First-principles data

formula	space group	system	measured	theory	result
SnGe4Si	Imm2	P = 1.5 GPa	-	GW (G0W0 from r2SCAN)	calculated smallest direct gap 0.748 eV
SnGeC3Si	Cm	-	-	HSE06	calculated band gap 0.49 eV
rhombohedral NiF3	R-3c	-	-	r²SCAN	largest spin moment on one atom 0.959 μB
NbVO5	P4/nmm	P = 6 GPa	-	HSE06	lattice constant a 6.667 Å; lattice constant c 3.985 Å; density 4.196 g/cm³; mean distance to the nearest neighbour 1.705 Å; shortest distance from Nb to its first shell of neighbours 1.758 Å; longest distance from Nb to its first shell of neighbours 1.969 Å
rock-salt InP	Fm-3m	(110) biaxial strain, ε = +0.5%	unstrained InP (F-43m): volume = 25.27 Å³/atom (diffraction)	HSE06	volume 20.7 Å³ per atom
Fe2CoNi3	P2/m	on the lattice of Fe2CoPt3	-	HSE12s	calculated band gap 0.00 eV
Sc2AuGa3	P3m1	-	-	LDA	density of states within about 0.2 eV of the Fermi level 0.260 states/eV per atom
KTaN2	I-42d	-	KTaN2 (Pbca): band gap = 2.5 eV (powder, diffuse reflectance)	HSE06	calculated band gap 3.68 eV